{"formula": "TiSn3S6Te2", "sg": "P3m1", "case": "ε_[11-20] = -4.5%, uniaxial", "xc": "r2SCAN+D3(BJ)", "density of electronic states g(E) within roughly 0.4 eV on either side of the Fermi level [states/eV per atom]": 0.271, "elastic strain energy [meV per atom]": 16.77, "uniaxial stress (+ tensile, − compressive) [GPa]": -5.100}
{"formula": "ZrSe2Br2", "sg": "C2/m", "xc": "rVV10", "bulk modulus B [GPa]": 26}
{"formula": "Hf6AuSn", "sg": "Pm-3", "xc": "N12", "formation energy from the elements [eV/atom]": -0.3}
{"formula": "In3Al4Sb7", "sg": "R3m", "xc": "PBEsol", "elastic constant C13 [GPa]": 27.11, "elastic constant C33 [GPa]": 92.56, "elastic constant C44 [GPa]": 22.15, "Poisson's ratio (Voigt–Reuss–Hill average)": 0.280, "Vickers hardness (empirical model) [GPa]": 3.790, "polycrystalline longitudinal elastic wave velocity vl [km s⁻¹]": 4.081}
{"formula": "Sn4GeTe5", "sg": "I4", "xc": "HSE06", "length of lattice vector a [Å]": 9.940, "unit cell dimension c [Å]": 6.356, "calculated density [g/cm³]": 6.269, "⟨dNN⟩ [Å]": 2.965}
{"formula": "LiVN2", "sg": "I-42d", "xc": "revTPSS", "electron effective mass m* [m₀]": 0.62}
{"formula": "FeRhCoSi", "sg": "F-43m", "case": "ε_[001] = +2%, uniaxial", "xc": "rev-vdW-DF2", "magnetic moment [μB per atom]": 1.2}
{"formula": "Ti3Ni", "sg": "P4/mmm", "xc": "r2SCAN", "ρ(300 K) [μΩ·cm]": 60}
{"formula": "LuSc3S4F4", "sg": "I4mm", "xc": "r2SCAN", "cell volume per atom [Å^3/atom]": 14}
{"formula": "RuRh2Ag", "sg": "P3m1", "xc": "r2SCAN", "remark": "without LO-TO splitting", "ω_max(Γ) [1/cm]": 253}
{"formula": "CoNiAgIr", "sg": "Pmm2", "xc": "PET-OMat-S (machine-learned potential)", "lowest optical-branch frequency at the BZ center (negative for an imaginary mode) [1/cm]": 89.43}
{"formula": "scheelite-type LuVO4", "case": "+2.4% equibiaxial strain in (110)", "xc": "HSE06", "theoretical smallest valence-to-conduction band gap at the same k-point [eV]": 4.061, "experiment": "unstrained LuVO4 (I41/amd): band gap = 3.8 eV (single crystal)"}
{"formula": "LaCuGa2Al", "sg": "Imm2", "xc": "SevenNet-l3i5 (machine-learned potential)", "formation energy from the elements [eV/atom]": -0.6}
{"formula": "Ga2Al2N3Sb", "sg": "Cmm2", "xc": "r2SCAN", "cell volume per atom [Å^3/atom]": 15}
{"formula": "CsKPdGe2", "sg": "P-6m2", "case": "(10-10) in-plane biaxial strain of +2%, no out-of-plane cell relaxation", "xc": "r2SCAN", "elastic strain energy [meV per atom]": 8.461, "mean biaxial stress (tension positive) [GPa]": 1.509}
{"formula": "Li2SrSiS4", "sg": "I-42m", "xc": "r2SCAN", "electron effective mass m* [m₀]": 0.45}
{"formula": "Ag2Au2Al", "sg": "C2/m", "xc": "PBEsol", "calculated density [g/cm³]": 12.91, "⟨dNN⟩ [Å]": 2.722, "length of lattice vector a [Å]": 8.735, "cell length b [Å]": 4.016, "unit cell dimension c [Å]": 6.152, "cell angle beta (conventional cell) [degrees]": 130.6}
{"formula": "HfTiSi2C4", "sg": "P3m1", "xc": "HSE06", "cell volume per atom [Å^3/atom]": 12}
{"formula": "Nb2Ag", "sg": "I4/mmm", "xc": "LDA", "theoretical VBM–CBM gap [eV]": 0.0}
{"formula": "Ag2Pd3Sn2", "sg": "R3m", "xc": "r2SCAN", "density of electronic states g(E) within roughly 0.2 eV on either side of the Fermi level [states/eV per atom]": 0.298}
{"formula": "AgMnInS3", "sg": "P1", "case": "+2% biaxial strain in the (001) plane, other dimensions held", "xc": "GW (G0W0 from r2SCAN)", "theoretical VBM–CBM gap [eV]": 1.5}
{"formula": "Ga2Al3P3As2", "sg": "R3m", "xc": "MACE-MPA-0 (machine-learned potential)", "remark": "without LO-TO splitting", "ω_max(Γ) [1/cm]": 433}
{"formula": "La4SnGe3", "sg": "Cm", "case": "-2% equibiaxial strain in (010)", "xc": "HSE12s", "cell volume per atom [Å^3/atom]": 28}
{"formula": "Ba3AlO5", "sg": "I4/mcm", "xc": "HSE06", "theoretical VBM–CBM gap [eV]": 0.0}
{"formula": "Ti3Zn2Ga", "sg": "P4/mmm", "xc": "PBEsol", "formation energy from the elements [eV/atom]": -0.3}
{"formula": "Ba3Sr3As4P2", "sg": "P-62m", "xc": "PBEsol", "elastic constant C33 [GPa]": 66.59, "elastic constant C44 [GPa]": 27.26, "Poisson's ratio (Voigt–Reuss–Hill average)": 0.281, "polycrystalline longitudinal elastic wave velocity vl [km s⁻¹]": 3.936, "aggregate shear-wave velocity VS [km s⁻¹]": 2.172, "θD from the mean sound velocity [K]": 228.1}
{"formula": "Sc4LiMg", "sg": "P-1", "xc": "r2SCAN+D3(BJ)", "cell volume per atom [Å^3/atom]": 23}
{"formula": "Cu2ZnSiS4", "sg": "Pmn21", "xc": "SevenNet-l3i5 (machine-learned potential)", "cell volume per atom [Å^3/atom]": 18, "experiment": "volume = 18.26 Å³/atom (296 K, diffraction)"}
{"formula": "TaAl5", "sg": "P4/mmm", "xc": "r2SCAN+SOC", "cell volume per atom [Å^3/atom]": 16}
{"formula": "GeHfO3", "sg": "R3m", "xc": "PBEsol", "electron effective mass m* [m₀]": 0.63}
{"formula": "V2Mo2SSe7", "sg": "P3m1", "xc": "PBEsol", "magnetic moment [μB per atom]": 0.1}
{"formula": "YAu5", "sg": "P-62m", "xc": "r2SCAN", "remark": "doubtful: the average over energy may be far from the value at the Fermi level itself, and can even change the other way", "density of electronic states g(E) within roughly 0.2 eV on either side of the Fermi level [states/eV per atom]": 0.425}